Calculations on Y3Te2 (No. 62) with r2SCAN+rVV10 yield a volume of 28.3 Å³ per atom.
Calculations on Rb2InGe4As7 (Cm) with r2SCAN+rVV10 yield a volume of 27.5 Å³ per atom.
With r2SCAN, we obtain for double perovskite Ca2FeIrO6 a volume of 11.3 Å³ per atom.
Calculations on Sb2Se2S (No. 160) with rev-vdW-DF2 yield a volume of 26.2 Å³ per atom.
With r2SCAN, we obtain for Ti35Ta (No. 187) a volume of 17.3 Å³ per atom.
Calculations on TiVO3 (No. 148) with r2SCAN yield a volume of 10.3 Å³ per atom.
Calculations on Cd5TeS4 (I-4m2) with r2SCAN yield a volume of 27.1 Å³ per atom.
Calculations on RhSi2O(PO4)3 (No. 150) with r2SCAN yield a volume of 13.2 Å³ per atom.
Calculations on Na4Ni5O10 (No. 2) with r2SCAN+U+rVV10 yield a volume of 10.0 Å³ per atom.
With r2SCAN, we obtain for Th2Cu2In (No. 65) a volume of 23.1 Å³ per atom.
Calculations on ordered Cd0.8Zn0.2Te (No. 160) with HSE06 yield a volume of 34.1 Å³ per atom.
With r2SCAN+rVV10, we obtain for indium monotelluride (No. 225) a volume of 29.6 Å³ per atom. When InTe (Fm-3m) is measured, the volume is 29.22 Å³/atom (diffraction).
Calculations on Ir4BeGa3 (P4/mmm) with r2SCAN yield a volume of 13.1 Å³ per atom.
With r2SCAN, we obtain for Ba6ZrO8 (No. 139) a volume of 19.6 Å³ per atom.
With r2SCAN, we obtain for Nb54C (P4/mmm) (no spin) a volume of 17.9 Å³ per atom.
Calculations on Ba3Pd2Zn3 (No. 63) with PBEsol yield a volume of 26.2 Å³ per atom.